{"compound": "CdSnS", "space_group": "Pmn21", "method": "HSE06 hybrid DFT", "calculated E_g [eV]": 0.00}
{"compound": "scandium sesquioxide", "space_group": "R-3c", "method": "DD-RSH-CAM", "calculated E_g [eV]": 7.49, "experiment": "Sc2O3 (Ia-3): band gap 6.3 eV"}
{"compound": "YIn11N12", "space_group": "Cm", "method": "DD-RSH-CAM with spin-orbit coupling", "calculated E_g [eV]": 1.06}
{"compound": "La2O2(O2)", "space_group": "C2/m", "method": "DD-r²SCANH with spin-orbit coupling", "calculated E_g [eV]": 6.23}
{"compound": "Mo5Si2N4Te6S2", "space_group": "P3", "method": "HSE06 hybrid DFT", "calculated E_g [eV]": 1.47}
{"compound": "Ag3Ge2Si3P6", "space_group": "I-43m", "method": "HSE06 hybrid DFT", "calculated E_g [eV]": 0.84}
{"compound": "BaMg2Si2O7", "space_group": "C2/c", "method": "HSE06 hybrid DFT", "calculated E_g [eV]": 6.47}
{"compound": "TbInF4", "space_group": "Cm", "method": "DD-r²SCANH", "remark": "4f levels left out", "calculated E_g [eV]": 4.02}
{"compound": "BaPbAl4O8", "space_group": "Ama2", "method": "DD-RSH-CAM with spin-orbit coupling", "calculated E_g [eV]": 6.91}
{"compound": "BaY6Si3B6O24F2", "space_group": "P3m1", "method": "G0W0 with spin-orbit coupling", "calculated E_g [eV]": 8.16}
{"compound": "ordered Mg3As1.5P0.5", "space_group": "P-3m1", "method": "HSE06 hybrid DFT", "calculated E_g [eV]": 1.61}
{"compound": "HgVO3", "space_group": "P-1", "method": "DD-r²SCANH with spin-orbit coupling", "calculated E_g [eV]": 3.46}
{"compound": "phosphoryl nitride", "space_group": "P41", "method": "r2SCAN meta-GGA", "calculated E_g [eV]": 6.21}
{"compound": "Nb2BN", "space_group": "Cmcm", "method": "r2SCAN meta-GGA", "calculated E_g [eV]": 0.00}
{"compound": "CrMo2N6H6", "space_group": "P63/mcm", "method": "r²SCAN+rVV10", "calculated E_g [eV]": 1.24}
{"compound": "ZnBPO", "space_group": "R3m", "method": "G0W0 with spin-orbit coupling", "calculated E_g [eV]": 1.38}
{"compound": "Li2CaSnGeTe4", "space_group": "Cm", "method": "r²SCANh", "calculated E_g [eV]": 1.45}
{"compound": "Mn4Co8ZnGaSn2", "space_group": "P4/mmm", "method": "r2SCAN meta-GGA", "calculated E_g [eV]": 0.00}
{"compound": "Cu3NiPd2O6", "space_group": "Pmna", "method": "HSE06 hybrid DFT", "calculated E_g [eV]": 2.99}
{"compound": "Cu4Ti3O8", "space_group": "R-3m", "method": "r²SCAN+U", "calculated E_g [eV]": 1.54}
{"compound": "MgSn(BO3)2", "space_group": "R-3", "method": "DD-r²SCANH with spin-orbit coupling", "calculated E_g [eV]": 7.70}
{"compound": "KHg2NbMo2Te2Se4", "space_group": "Cm", "method": "HSE06 hybrid DFT", "calculated E_g [eV]": 0.72}
{"compound": "TiAuGa", "space_group": "F-43m", "method": "HSE06 hybrid DFT", "calculated E_g [eV]": 0.97}
{"compound": "MgCdZn2Si3As6S", "space_group": "P1", "method": "r²SCANh", "calculated E_g [eV]": 2.32}
{"compound": "Tl2In3Ga3Te14", "space_group": "I-4", "method": "HSE06 hybrid DFT", "calculated E_g [eV]": 1.32}
{"compound": "Fe3Ni2", "space_group": "R-3m", "method": "r2SCAN meta-GGA", "calculated E_g [eV]": 0.00}
{"compound": "Cs2YReN4", "space_group": "Pmn21", "method": "DD-r²SCANH with spin-orbit coupling", "calculated E_g [eV]": 3.65}
{"compound": "LaAuO2", "space_group": "R-3m", "method": "HSE06 hybrid DFT", "calculated E_g [eV]": 3.72}
{"compound": "Li2Zn2InGaP4", "space_group": "Pmm2", "method": "HSE06 hybrid DFT", "calculated E_g [eV]": 1.75}
{"compound": "K2MnV2O7", "space_group": "C2/c", "method": "HSE06 hybrid DFT", "calculated E_g [eV]": 2.81}
{"compound": "IrAlSi6", "space_group": "R-3m", "method": "HSE06 hybrid DFT", "calculated E_g [eV]": 0.00}
{"compound": "Ca2CrVO6", "space_group": "P21/c", "method": "r²SCANh", "calculated E_g [eV]": 1.62}